Nb4ZrC2N3 (P-6m2) by PET-OMat-S (machine-learned potential) -> shear modulus (Hill average) 132.4 GPa, Young's modulus (Hill average) 340.7 GPa, elastic constant C11 465.2 GPa, elastic constant C12 163.6 GPa, elastic constant C13 126.6 GPa, elastic constant C33 643.8 GPa
cubic titanium (Fm-3m, no. 225) by PET-OMat-S (machine-learned potential) -> shear modulus (Hill average) 34.29 GPa, Young's modulus (Hill average) 90.74 GPa, elastic constant C11 116.0 GPa, elastic constant C12 70.13 GPa, elastic constant C44 44.88 GPa [measured: Ti (P63/mmc): shear modulus = 43.8 GPa (293 K), Young's modulus = 110 GPa (approximate)]
monoclinic Mg3CdO4 (P2/m, no. 10) by PBE -> shear modulus (Hill average) 82.86 GPa, Young's modulus (Hill average) 207.7 GPa, Poisson's ratio (Hill average) 0.253, longitudinal speed of sound in a polycrystal 7.215 km/s, transverse speed of sound in a polycrystal 4.147 km/s
hexagonal ZrMoS4 (P-6m2, no. 187) by GFN1-xTB (tight binding) (remark: doubtful: it relaxed to a cell whose proportions differ from the given one's by over 8%) -> shear modulus (Hill average) 20.22 GPa, Young's modulus (Hill average) 53.87 GPa, elastic constant C11 128.3 GPa, elastic constant C12 55.00 GPa, elastic constant C13 17.11 GPa
orthorhombic Pb3C2Ge (Imm2, no. 44) by PET-OMat-S (machine-learned potential) -> shear modulus (Hill average) 32.70 GPa, Young's modulus (Hill average) 83.02 GPa, Poisson's ratio (Hill average) 0.269, longitudinal speed of sound in a polycrystal 3.483 km/s, transverse speed of sound in a polycrystal 1.957 km/s, elastic Debye temperature 227.1 K
Ag (Fm-3m) by PET-OMat-S (machine-learned potential) -> shear modulus (Hill average) 21.73 GPa, Young's modulus (Hill average) 60.22 GPa, elastic constant C11 102.5 GPa, elastic constant C12 80.10 GPa, elastic constant C44 33.82 GPa [measured: shear modulus = 29.5 GPa, Young's modulus = 82.7 GPa (isotropic), C11 = 124 GPa (single crystal, 300 K), C12 = 93.4 GPa (fcc, 298 K), C44 = 46.1 GPa (single crystal)]
monoclinic ScInGa2O6 (Cm, no. 8) by SevenNet-0+D3(BJ) (machine-learned potential) -> shear modulus (Hill average) 34.91 GPa, Young's modulus (Hill average) 95.31 GPa, Poisson's ratio (Hill average) 0.365, longitudinal speed of sound in a polycrystal 5.520 km/s, transverse speed of sound in a polycrystal 2.545 km/s, elastic Debye temperature 371.1 K
monoclinic TaNb3P4 (C2, no. 5) by PBEsol -> shear modulus (Hill average) 119.3 GPa, Young's modulus (Hill average) 300.3 GPa, Poisson's ratio (Hill average) 0.259, longitudinal speed of sound in a polycrystal 6.851 km/s, transverse speed of sound in a polycrystal 3.909 km/s, elastic Debye temperature 518.5 K
cubic Ca2TiSnO6 (Fm-3m, no. 225) by MACE-MPA-0+D3(BJ) (machine-learned potential) -> shear modulus (Hill average) 60.16 GPa, Young's modulus (Hill average) 161.9 GPa, elastic constant C11 331.9 GPa, elastic constant C12 96.02 GPa, elastic constant C44 36.97 GPa, Poisson's ratio (Hill average) 0.345
W2MoO9 (Cmmm) by PBE -> shear modulus (Hill average) 109.1 GPa, Young's modulus (Hill average) 269.9 GPa, Poisson's ratio (Hill average) 0.237, longitudinal speed of sound in a polycrystal 7.600 km/s, transverse speed of sound in a polycrystal 4.462 km/s
Hg3S2Te (P3m1) by Stillinger-Weber (force field) -> shear modulus (Hill average) 17.57 GPa, Young's modulus (Hill average) 47.69 GPa, elastic constant C11 77.12 GPa, elastic constant C12 43.32 GPa, elastic constant C13 43.00 GPa, elastic constant C33 90.27 GPa
rhombohedral potassium metaantimonate (R-3, no. 148) by LDA -> shear modulus (Hill average) 36.41 GPa, Young's modulus (Hill average) 94.73 GPa, elastic constant C11 176.8 GPa, elastic constant C12 85.71 GPa, elastic constant C13 34.69 GPa
trigonal InGaAlAs3 (P3m1, no. 156) by PBEsol -> shear modulus (Hill average) 35.06 GPa, Young's modulus (Hill average) 89.05 GPa, elastic constant C11 116.2 GPa, elastic constant C12 40.17 GPa, elastic constant C13 34.72 GPa
hexagonal NaMgPt4 (P-6, no. 174) by SevenNet-0 (machine-learned potential) -> shear modulus (Hill average) 30.59 GPa, Young's modulus (Hill average) 85.41 GPa, elastic constant C11 189.8 GPa, elastic constant C12 122.7 GPa, elastic constant C13 100.9 GPa, elastic constant C33 206.2 GPa
trigonal Pd2HgSe3 (P-3m1, no. 164) by PET-OMat-S (machine-learned potential) -> shear modulus (Hill average) 15.57 GPa, Young's modulus (Hill average) 41.80 GPa, elastic constant C11 78.74 GPa, elastic constant C12 35.18 GPa, elastic constant C13 31.93 GPa, elastic constant C33 51.95 GPa
rhombohedral Zn2STe (R3m, no. 160) by PBE -> shear modulus (Hill average) 25.38 GPa, Young's modulus (Hill average) 65.58 GPa, elastic constant C11 90.05 GPa, elastic constant C12 34.07 GPa, elastic constant C13 30.41 GPa